DFT results

Compound	Space group	Theory	Result	lab value
Cs4Rb3Ni2F11	I4/mmm	r²SCAN+U	total magnetic moment per atom 0.00 μB per atom	-
Sr2MgH6	P-3m1	HSE06	computed direct band gap 4.14 eV	-
Sc2Cu2Be15	C2/m	PBE	heat of formation -0.15 eV per atom	-
forsterite (Mg2SiO4)	Pnma	an optimally tuned hybrid (PBE-based)	computed Eg,dir − Eg,fund (OT hybrid functional) 0.00 eV; short-range HFX fraction αSR (tuned) 36.8 %; spread of the WF selected for tuning 0.84 Å²	-
CuZn2GaTe4	I-4	r²SCAN+rVV10	volume per atom 27.5 Å³ per atom	-
SrCuScSe3	Cmcm	r²SCAN+rVV10	modulus of elasticity in shear 31 GPa; Young's modulus E 80 GPa	-
MnFeGe	P-3m1	PBE	maximum local magnetic moment 2.74 μB; saturation magnetization 0.34 T; magnitude of the spin polarization at the Fermi level 66 %; energy advantage of parallel spin alignment over the best alternative arrangement -32 meV per magnetic atom	-
orthorhombic lanthanum titanium trioxide	Pnma	PBE	saturation magnetization 0.00 T; magnitude of the spin polarization at the Fermi level 0.0 %	LaTiO3 (phase not stated): saturation moment per atom 0.0014 μB (polycrystal, 4.2 K, weak ferromagnet, approximate value)
H2SCl2O4	Cm	r²SCAN+D4	heat of formation -0.85 eV per atom	-
Cs3AlH4I2	P4/nbm	HSE06	computed direct band gap 5.21 eV	-
SiPN3	Cc	PBE	ρ 2.91 g/cm³; ΔE vs. competing phases 12 meV per atom; cohesive energy (E_coh) 5.40 eV per atom	-
YCoAl4	Pmma	r2SCAN	heat of formation -0.51 eV per atom	-
K3ZrBBr10	R3m	r2SCAN	volume per atom 41.2 Å³ per atom	-
Tl2NiCl5	P4/mmm	r²SCAN+U	maximum local magnetic moment 1.10 μB; saturation magnetization 0.00 T; energy advantage of parallel spin alignment over the best alternative arrangement -82 meV per magnetic atom	-
K2NaAlH5	Pmm2	GW (G0W0 from r²SCAN)	computed VBM–CBM gap 1.61 eV	-
orthorhombic BaCu2Se2	-	r²SCAN+rVV10	volume per atom 21.3 Å³ per atom	volume 21.75 Å³/atom (diffraction)